Simulation summary

With PBEsol, we obtain for LaZn2Ge2 [#164] a formation energy of -0.4 eV atom⁻¹.
With r²SCAN, we obtain for Ti2Ni3Pd3 [#21] a formation energy of -0.5 eV atom⁻¹.
With HSE06, we obtain for Ca3SeC3 [P-6m2] a formation energy of -0.7 eV atom⁻¹.
With PBEsol, we obtain for Be3Zn3S2Se4 [#8] a formation energy of -0.8 eV atom⁻¹.
Calculations on CaZr2Pd2 [I4/mmm] with PET-OMAD-S (machine-learned potential) yield a formation energy of -0.4 eV atom⁻¹.
With MACE-MPA-0 (machine-learned potential), we obtain for Sr2ScNbO6 [#12] a formation energy of -3.2 eV atom⁻¹.
Calculations on Ti3RuCN [#44] with HSE06 (remark: doubtful: it includes the strain energy of another functional's geometry) yield a formation energy of -0.8 eV atom⁻¹.
With PET-OMAD-S (machine-learned potential), we obtain for BaCaAlAu2 [#119] a formation energy of -0.6 eV atom⁻¹.
With WC, we obtain for Ga7NP3As3 [#160] (remark: doubtful: it includes the strain energy of another functional's geometry) a formation energy of -0.3 eV atom⁻¹.
With LDA, we obtain for Sc2Ti3Ir [R-3m] (remark: doubtful: it includes the strain energy of another functional's geometry) a formation energy of -0.3 eV atom⁻¹.
Calculations on Ga6AlAsSb6 [#44] with LDA (remark: doubtful: it includes the strain energy of another functional's geometry) yield a formation energy of -0.2 eV atom⁻¹.
With PET-OMAD-S (machine-learned potential), we obtain for Al3GaSnSb2Te [#8] a formation energy of -0.1 eV atom⁻¹.
With r²SCAN+SOC, we obtain for CaIrSn [#129] a formation energy of -0.6 eV atom⁻¹.
Calculations on Sr2Ca2AsS2Cl [#44] with OFR2 (remark: doubtful: it includes the strain energy of another functional's geometry) yield a formation energy of -2.0 eV atom⁻¹.
Calculations on PdAl5 [#140] with PET-MAD-S 1.6 (machine-learned potential) yield a formation energy of -0.3 eV atom⁻¹.
With MACE-MPA-0+D3(BJ) (machine-learned potential), we obtain for ordered Cd0.8Hg0.2Se [#160] a formation energy of -0.5 eV atom⁻¹.
When TeBiBr (P3m1) is measured, the formation enthalpy is -127.2 kJ/mol, or -0.4394 eV/atom (298 K, from decomposition vapour pressure data). With rev-vdW-DF2, we obtain for TeBiBr [#156] a formation energy of -0.6 eV atom⁻¹.
Calculations on BaAu2Ga2 [#139] with PET-OMAD-S (machine-learned potential) yield a formation energy of -0.6 eV atom⁻¹.
With AM05, we obtain for Sc2SeP [R-3m] a formation energy of -1.7 eV atom⁻¹.
With LDA, we obtain for NbMo5Pt2 [P-4m2] (remark: doubtful: it includes the strain energy of another functional's geometry) a formation energy of -0.2 eV atom⁻¹.
With r²SCAN, we obtain for NbAl5 [#8] a formation energy of -0.2 eV atom⁻¹.
With rSCAN, we obtain for Ba2AgAu [#156] a formation energy of -0.3 eV atom⁻¹.
With RPA@PBEsol, we obtain for FePdAl2 [P4/mmm] (remark: doubtful: it includes the strain energy of another functional's geometry) a formation energy of -0.6 eV atom⁻¹.
Calculations on Pb3SiO8 [#148] with PBEsol yield a formation energy of -1.2 eV atom⁻¹.
With r²SCAN, we obtain for IrRh5Si4 [#12] a formation energy of -0.8 eV atom⁻¹.
Calculations on Ti2CoP [#38] with PBEsol yield a formation energy of -0.9 eV atom⁻¹.
Calculations on HfIrRhIn [#119] with PBEsol yield a formation energy of -0.7 eV atom⁻¹.
With r²SCAN, we obtain for Ta2AuGa [#35] a formation energy of -0.1 eV atom⁻¹.
Calculations on NbNi8 [#139] with r²SCAN yield a formation energy of -0.1 eV atom⁻¹.
With LAK, we obtain for TaSi [#63] (remark: doubtful: it includes the strain energy of another functional's geometry) a formation energy of -0.4 eV atom⁻¹.
Calculations on Ba3B2Hf3O12 [#189] with SevenNet-0 (machine-learned potential) yield a formation energy of -3.2 eV atom⁻¹.
With PET-MAD-S 1.6 (machine-learned potential), we obtain for HfPtGe [#62] a formation energy of -1.0 eV atom⁻¹.